Simulation summary

formula  symmetry  system  theory  remark  result  experimental value
C38-type MnAlGe  -  -  MACE-MPA-0 (machine-learned potential)  -  cell volume per atom 14.7 Å3/atom  volume 15.15 Å³/atom (diffraction)
ordered MgS0.25Te0.75  Cm, monoclinic  -  hybrid DFT (HSE06)  -  theoretical smallest valence-to-conduction band gap at the same k-point 2.802 eV  -
LiAgHgSiSe3Te  P1, triclinic  -  DFT (PBEsol)  -  direction-averaged hole mass mh (harmonic mean) 0.764 m0; Hill shear modulus 14.49 GPa; Hill-averaged Young's modulus 38.76 GPa; highest Γ-point phonon frequency of the simulation cell 410.1 cm⁻¹; Ag2HgSiSe3Te–Li2HgSiSe3Te mixing energy (Cm endmembers as reference) -2.844 meV atom⁻¹; Poisson's ratio from the Hill-averaged bulk and shear moduli 0.337  -
Ga4AlSb2As3  R3m, rhombohedral  -  hybrid DFT (HSE06)  doubtful: the gap is so narrow that the bands may be inverted  direction-averaged hole mass mh (harmonic mean) 0.094 m0  -
pyrite PtN2  -  -  MS-PBEl  -  cell volume per atom 9.3 Å3/atom  -
Au2SiS3  Cmc21, orthorhombic  -  HISS  -  theoretical band gap 2.25 eV  -
BiSb3SeTe5  Pm, monoclinic  in the unit cell of InSb3SeTe5  rVV10  without LO-TO splitting  ω_max(Γ) 159 cm⁻¹  -
Pt3Rh  Pm-3m, cubic  under 4 GPa pressure  PET-OMAD-S (machine-learned potential)  -  cell volume per atom 14.4 Å3/atom  -